| Compound | Symmetry | Case | observed | Functional | Remark | Result |
|---|---|---|---|---|---|---|
| Ti2MoWGe4Si4 | C2 | - | - | PET-MAD-S 1.6 (machine-learned potential) | - | aggregate shear-wave velocity VS 3.951 km/s; Debye temperature from elastic constants 534.0 K |
| ZrSnS4 | P3m1, no. 156 | Sb substitutional on S (site 3 of 4), dopant: Sb, 2.78% | - | hybrid DFT (HSE06) | - | calculated widest gap in the density of states around EF 0.658 eV; calculated highest occupied to lowest unoccupied eigenvalue gap 0.394 eV; net spin magnetisation per cell 1 μB; largest atomic spin magnetic moment 0.285 μB |
| Pb2SnSe3 | Immm, no. 71 | (100) surface, 8.5 Å thick layer | - | DFT (r2SCAN) | - | surface energy 0.2 J/m² |
| rock-salt SrTe | Fm-3m, no. 225 | (110) surface, 4.7 Å thick layer | bulk SrTe (Fm-3m): smallest direct gap 3.6 eV (optical spectroscopy) | HSEsol | - | calculated bandgap energy 3.0 eV |
| diamond cubic Si | Fd-3m, no. 227 | (001) surface, H-terminated 5.4 Å slab | - | HSE06@PBE | - | valence band maximum below the vacuum level 5.8 eV |
| MgGeN2 | P3m1, no. 156 | (11-20) surface, 6.4 Å thick layer | - | HSE06@PBE | - | valence band maximum below the vacuum level 6.0 eV |
| SiGe3C4 | - | sheet | - | DFT-PBE | - | conduction band minimum below the vacuum level 2.7 eV |
| TiPtSi2 | Pmn2_1, no. 31 | (100) surface, 5.4 Å thick layer | - | DFT-PBEsol | - | WF 4.5 eV |
| AuAlTe2 | R3m, no. 160 | (11-20) surface, 6.7 Å thick layer | - | vdW-DF-cx | doubtful: it includes the strain energy of another functional's geometry | surface energy 0.2 J/m² |
| PdCd3 | Pm-3m, no. 221 | neutral Cd interstitial, 32-atom host supercell | - | DFT-PBE | - | mean density of states in a window of roughly ±0.4 eV centred on EF 0.287 states/eV per atom |
| Hf2CN | P4/mmm | - | - | revPBE | doubtful: it includes the strain energy of another functional's geometry | ΔE_mix vs. Fm-3m HfN and Fm-3m HfC -67.98 meV per atom |
| ordered Mg0.5Zn0.5O | Pmn2_1, no. 31 | N substitutional on O (next to 1 Mg and 3 Zn), 12.5% N doping, +1% biaxial strain in the (001) plane ({100} in the parent tetragonal cell) | - | DFT-PBEsol | - | net spin magnetisation per cell 1 μB; largest atomic spin magnetic moment 0.417 μB |
| zinc-blende GaN | - | (110) surface, 6.4 Å thick layer | bulk GaN (F-43m): band gap 3.28 eV | HSE06@PBE | - | calculated bandgap energy 2.6 eV |
| YSc2Al2N5 | R3m | C substituting for N (site 2 of 5), 6.67% C | - | DFT-PBE | - | lattice constant a 3.153 Å; lattice parameter c 38.37 Å; mean dopant–neighbour distance over the 6 closest atoms 2.322 Å; volume change per atom 0.750 % |
| CSi3 | R3m | (11-20) surface, 5.1 Å film | - | DFT (r2SCAN) | - | mean density of states in a window of roughly ±0.2 eV centred on EF 0.371 states/eV per atom |
| Ni3Fe | - | (111) film, about 8 Å thick, with Pt for the outermost Ni | - | revPBE | - | calculated bandgap energy 0.0 eV |